First-principles data

* tetragonal FeScGe (#139): GGA-PBEsol elastic constant C13 75.36 GPa, elastic constant C33 190.9 GPa, elastic constant C44 44.40 GPa, largest spin moment on one atom 0.355 μB, Poisson's ratio (Hill average) 0.258, longitudinal speed of sound in a polycrystal 5.712 km/s [experiment: FeScGe (P-62m): ordered moment = 0.53 μB (for Fe, at 4 K, by neutron diffraction, on a single crystal)]
* rhombohedral Zr2BiNaO6 (#146), tin on the bismuth site, 1 out of 4: r²SCAN (remark: doubtful: the cell isn't fully relaxed) substitution energy 0.44 eV
* rhombohedral GaAg2Ca4 (#166), (10-11) slab, thickness t = 8.8 Å: r²SCAN+D3(BJ) density of states within about 0.2 eV of the Fermi level 0.500 states/eV per atom
* rhombohedral SnPdF6 (#148), vanadium on the tin site, 1 out of 4: HSE largest spin moment on one atom 1.635 μB
* tetragonal SnIn12Ca3 (#123), magnesium on the indium site (site 3 of 5), 1 out of 24: GGA-PBEsol density of states within about 0.4 eV of the Fermi level 0.478 states/eV per atom
* monoclinic AlGa4AsSb4 (#8), neutral antimony antisite on the gallium site (site 2 of 4), 30-atom host supercell, chemical potentials taken from the elemental phases: HSE (remark: doubtful: it includes the strain energy of another functional's geometry) formation energy 2.31 eV
* YCu3Al2 (P6/mmm), neutral N interstitial, 36-atom cell, from the pure elements: LDA (remark: doubtful: it includes the strain energy of another functional's geometry) formation energy -1.86 eV
* monoclinic Sb2SeTe2 (#12): HSE06+D3 volume 30.5 Å³/atom [experiment: Sb2SeTe2 (R-3m): volume = 30.32 Å³/atom (302 K, diffraction)]
* monoclinic Sn2Ge7Si3 (#8), aluminum on the silicon site (next to 2 Ge and 2 Si), doped with 11.1% aluminum: HSE computed gap between filled and empty levels 0.000 eV
* monoclinic ordered ZrTe0.75Se0.25 (#6): GGA-PBEsol bulk modulus 102 GPa
* triclinic Al2In2Cu4S6TeSe (#1): GGA-PBEsol volume 20.8 Å³/atom
* tetragonal InPt4La2Si3 (#115), neutral vacant platinum site (site 2 of 3), calculated in a cell of 30 atoms: BEEF-vdW density of states within about 0.4 eV of the Fermi level 0.519 states/eV per atom
* monoclinic CoPTe (#14): r²SCAN lattice constant a 6.070 Å, lattice constant b 5.825 Å, lattice constant c 6.021 Å, density 7.050 g/cm³, mean distance to the nearest neighbour 2.332 Å, β of the conventional cell 105.7 °
* rhombohedral RhAg2Cl6 (#148), freestanding sheet, 2-layer-thick film: HSE06+D3(BJ) density of states within about 0.2 eV of the Fermi level 1.048 states/eV per atom
* trigonal FeV2 (#164): r²SCAN density of states within about 0.2 eV of the Fermi level 0.449 states/eV per atom
* monoclinic FeCaSbO5 (#15), neutral vacant iron site, 32-atom host supercell, chemical potentials taken from the elemental phases: GGA-PBEsol formation energy 5.09 eV